Computed values

Crystal & Space group & Case & Functional & Remark & Result & experiment \\
\hline
CaBi₂SnO₆ & #146 & Sb substituting for Sn (SbSn), 1 out of 4 & DFT-HSE06 & - & calculated maximum bandgap in the neighbourhood of the Fermi energy 4.072 eV; calculated energy gap between occupied and unoccupied states 0.000 eV & - \\
(110) Y₅Ir₄Ni surface & #123 & 7.1 Å thin film & DFT-HSE06 & doubtful: it includes the strain energy of another functional's geometry & E_surf 1.46 J/m^2 & - \\
Na₂LiRhH₆ & #164 & neutral Li self-interstitial (Liᵢ), 60-atom simulation cell, with respect to the elemental phases & SevenNet-l3i5+D3(BJ) (machine-learned potential) & - & defect formation energy -0.53 eV & - \\
InNH₅OF₄ & #2 & neutral F monovacancy (VF) (site 3 of 4), 24-atom supercell & DFT-r2SCAN & doubtful & largest host-atom relaxation distance 0.832 Å & - \\
Sr3CaS4 & Cmmm & Te substituting for S (next to 1 Ca and 5 Sr), 1 in 16 & DFT-HSE06 & - & cell length a 8.493 Å; unit-cell edge length b 11.99 Å; cell length c 4.244 Å; average bond length at the dopant site (6 nearest neighbors) 3.135 Å; relative variation of the volume per atom 2.280 % & - \\
Mg₂PbMnO₆ & #146 & In substituting for Mg (InMg) (site 1 of 2), 1 out of 8 & MS-PBEl & doubtful: it includes the strain energy of another functional's geometry & substitution energy E_sub 2.78 eV & - \\
(100) Ga₄NAs₂Sb surface & #121 & 11.0 Å thin film & DFT-r2SCAN & - & E_surf 1.04 J/m^2 & - \\
Li₂RuBr₆ & #162 & - & r2SCAN+D3(BJ) & - & magnetic moment 0.22 μ_B/atom & - \\
Sb₄P₃Se & #6 & - & DFT-PBEsol & - & V/N 23.1 Å^3/atom & - \\
ZrTiTe4 & P2/m & Li substituting for Ti, 1 in 4 & v2-sregTM & - & density of states within about 0.4 eV of the Fermi energy 0.414 states/eV per atom & - \\
MnRh₃Pt & #11 & - & DFT-PBEsol & not the ground state & magnetic moment 0.49 μ_B/atom & - \\
TiNb₄TaC₆ & #1 & P substituting for C (PC) (next to 3 Nb, 1 Ta and 2 Ti), 1 out of 18 & r2SCAN+SOC & - & density of states within about 0.4 eV of the Fermi energy 0.327 states/eV per atom & - \\
TiPdZn2 & F-43m & - & HSEsol & - & density of states within about 0.4 eV of the Fermi energy 0.365 states/eV per atom & - \\
Zr2N2Te & P63/mmc & (11-20) surface, 3.7 Å film & DFT (LDA) & - & calculated electronic band gap 0.70 eV & - \\
Ti4Ru5Sn & P4/mmm & (110) surface, 8.7 Å film & r2SCAN+D3(BJ)-ATM & - & calculated electronic band gap 0.00 eV & - \\
YLuCu2C2 & Fmmm & - & PET-OMat-S (machine-learned potential) & - & bulk modulus B 121 GPa & - \\
LaNi₂O₄ & #88 & neutral O monovacancy (VO), 28-atom supercell & DFT-PBEsol & - & density of states within about 0.4 eV of the Fermi energy 0.614 states/eV per atom; spin polarization ratio near the Fermi energy -25.77 %; net spin magnetisation per cell 1.992 Bohr magnetons; largest local magnetic moment (spin contribution) 0.280 Bohr magnetons & - \\
sanmartinite (zinc tungstate) & - & Si substituting for Zn (SiZn), 1 out of 4 & r2SCAN+rVV10 & - & substitution energy E_sub 0.29 eV & - \\
(010) MgSbSe₂Br surface & #12 & 7.9 Å thin film & DFT-PBEsol & - & CBM depth below vacuum 4.03 eV & - \\
AgNCO & #63 & Si substituting for O (SiO), 1 out of 8 & DD-RSH-CAM & doubtful & calculated maximum bandgap in the neighbourhood of the Fermi energy 1.848 eV & undoped AgNCO (Cmcm): optical gap = 4.0 eV (optical) \\
Ga2Al3As3Sb2 & Imm2 & (100) surface, 8.3 Å film & HLE17 & - & ionization potential 6.03 eV & - \\
(101) TiNb₄Mo₅ surface & #123 & 12.5 Å thin film & DFT-HSE06 & - & vacuum work function 3.68 eV & - \\
Ga6Sn & P4/nbm & (101) surface, 7.1 Å film & PET-MAD-S 1.6 (machine-learned potential) & - & E_surf 0.47 J/m^2 & - \\
TaMoNiAl & #216 & - & DFT-HSE06 & - & bulk modulus B 201 GPa & - \\